Simulation summary

r2SCAN+U+rVV10 predicts that SrMnCl4 in I41/a has a calculated least direct gap of 5.08 eV.
PBE0 predicts that MgNb2O6 (magnesium niobate) in Pbcn has a calculated least direct gap of 6.07 eV and a density of 5.00 g/cm³. Measurements on it find an optical gap of 4.2 eV (single crystal, 15 K, optical absorption edge) and a density of 4.99 g/cm³ (magnocolumbite).
HSE gives As1 Gd1 O1 Zn1 in P4/nmm a calculated least direct gap of 1.78 eV.
HSE gives KMgBO3 in P213 a calculated least direct gap of 6.32 eV, a density of 2.54 g/cm³ and an energy above competing phases of -4 meV/atom. In the lab, it shows a density of 2.543 g/cm³ (powder, X-ray density, X-ray diffraction).
HSE gives B4 F2 Nd4 O11 in C2/c (remark: 4f levels left out) a calculated least direct gap of 7.01 eV and a calculated band gap with spin-orbit coupling of 6.87 eV.
HSE predicts that chalcopyrite silver gallium telluride has a calculated least direct gap of 1.19 eV, a calculated band gap with spin-orbit coupling of 0.97 eV, a density of 5.82 g/cm³ and an energy above competing phases of -61 meV/atom. Experiment gives AgGaTe2 (I-42d) a band gap of 1.32 eV (chalcopyrite, direct) and a density of 6.05 g/cm³ (chalcopyrite, X-ray).
r2SCANh predicts that Ga5 O12 Sc3 in Ia-3d has a calculated least direct gap of 5.21 eV, a density of 5.30 g/cm³ and an energy above competing phases of 51 meV/atom.
HSE predicts that BaAg4Te3 in P4/mmm has a calculated least direct gap of 1.05 eV.